DFT results

NaInSnF$_6$ (#149) was studied in DFT (LDA), where its calculated band gap equals 2.12 eV. Within r2SCANh, CaCdZn2S4 (Amm2) (-1.5% uniaxial strain along [100]) is found to have a calculated band gap of 2.76 eV. LiI (#194) was studied in HSEsol+SOC, where its calculated band gap equals 4.56 eV. Measurements on LiI (Fm-3m) find a band gap of 6.4 eV. Within hybrid DFT (HSE06), wurtzite ZnTe (P63mc) (+2.4% biaxial strain in the (0001) plane, other dimensions held) is found to have a calculated band gap of 2.04 eV. Measurements on ZnTe (P63mc) find a band gap of 2.3 eV (nanostructure, micro-photoluminescence of single nanowires at room temperature). Within TASK, AlPSe$_4$ (#82) is found to have a calculated band gap of 2.30 eV. Within hybrid DFT (HSE06), Sn$_4$GeTe$_5$ (#79) (+1.12% [100]/[001] shear strain) is found to have a calculated band gap of 0.42 eV. Mo$_4$Al (#87) was studied in HISS, where its calculated band gap equals 0.00 eV. Within DD-RSH-CAM, CdZn6S7 (R3m) is found to have a calculated band gap of 3.32 eV.